WC predicts that SnGe5N8 in F-43m (+1.6% biaxial strain in the (001) plane) has a calculated band gap of 1.54 eV.

MACE-MPA-0 (machine-learned potential) gives V6Mo in R-3, No. 148 (biaxially strained by +3% in the (0001) plane) a volume of 13.9 Å³ per atom.

DFT-LDA gives Fe2NiB2 in P2/m a net magnetic moment of 0.55 μB per atom.

BEEF-vdW gives Ga3Al2BP6 in P3m1, No. 156 a lowest optical phonon at the zone centre (negative if imaginary) of 59.54 cm⁻¹.

r2SCAN+rVV10 gives WCo3Al2 in P4/mmm, No. 123 a density of states within about 0.2 eV of the Fermi level of 0.389 states/eV per atom.

HSE06 hybrid DFT predicts that SrCaPt2Ga in Imm2, No. 44 has a density of states within about 0.2 eV of the Fermi level of 0.287 states/eV per atom.

vdW-DF2 predicts that Na4Ta3NbO12 in Im-3m, No. 229 (remark: doubtful) has a mean electron effective mass of 0.45 electron masses.

MACE-MPA-0 (machine-learned potential) gives TiZn3 in P63/mmc, No. 194 a formation energy of -0.19 eV per atom.

r2SCAN meta-GGA gives Pt3Pd in I4/mmm, No. 139 a density of states within about 0.2 eV of the Fermi level of 1.735 states/eV per atom and a mean Fermi velocity of 3.177 10⁵ m/s.

DFT-LDA predicts that TaMoRhPt in Pmmm has a volume of 14.8 Å³ per atom.

LDA+SOC predicts that PbSnTe2 in R-3m, No. 166 has a formation energy of -0.28 eV per atom.

BEEF-vdW gives LaCu2Pt3 in Cmmm a density of states within about 0.2 eV of the Fermi level of 0.425 states/eV per atom.

PBEsol+D3 predicts that Ba3CdO4 in Cmmm, No. 65 has a mean electron effective mass of 0.29 electron masses.

HSE06 hybrid DFT predicts that Sc2S3 in Pnma has a volume of 18.5 Å³ per atom.

r2SCAN meta-GGA gives NbRh in P4/mmm, No. 123 (+2.4% [100]/[001] shear strain) a density of states within about 0.2 eV of the Fermi level of 0.788 states/eV per atom, a mean Fermi velocity of 6.280 10⁵ m/s, an energy relative to the unstrained cell of 2.979 meV/atom and a shear stress of 2.540 GPa.

DFT (PBEsol) gives MgZn2O3 in P-3m1 a lowest optical phonon at the zone centre (negative if imaginary) of 119.7 cm⁻¹, a mean lattice thermal conductivity at 300 K of 7.595 W/(m K), a lattice thermal conductivity across the c axis at 300 K of 8.211 W/(m K), a lattice thermal conductivity along the c axis at 300 K of 6.363 W/(m K) and a mean lattice thermal conductivity at 300 K with a single isotope of each element of 7.718 W/(m K).

r2SCAN meta-GGA gives SiO2 in Ibam (-3.6% biaxial strain in the (010) plane, other dimensions held) (remark: without LO-TO splitting) a highest zone-center phonon frequency of 1261 cm⁻¹. In experiments on unstrained SiO2 (P42/mnm), the highest zone-centre phonon is 966.2 cm⁻¹ (Raman).

mBEEF predicts that BeAg2GeS4 in I-4, No. 82 has a formation energy of -0.51 eV per atom.

DFT (PBEsol) gives Cu2MnSiSe4 in I-42m, No. 121 (biaxially strained by +0.8% in the (001) plane) a largest spin moment on one atom of 4.183 μB, an energy relative to the unstrained cell of 0.664 meV/atom and a mean in-plane stress, positive in tension of 0.631 GPa.

r2SCAN meta-GGA predicts that Sc2PN in P4/mmm, No. 123 (at 3 GPa) has a calculated band gap of 0.00 eV.

M06-SX gives SrZnO2 in P3121 a calculated band gap of 4.11 eV. As measured, SrZnO2 (Pnma) has a band gap of 3.95 eV (nanostructure, optical absorption edge).

DFT (PBEsol) predicts that Ba3Y2S6 in I4/mmm, No. 139 has a volume of 29.3 Å³ per atom.

r2SCAN meta-GGA gives L12 Pt3In (+1.6% (111) biaxial strain, out-of-plane dimension fixed) a lowest optical phonon at the zone centre (negative if imaginary) of 86.69 cm⁻¹.

HSE06 hybrid DFT gives InAlP2 in P-4m2, No. 115 (at 1.5 GPa) a volume of 22.5 Å³ per atom.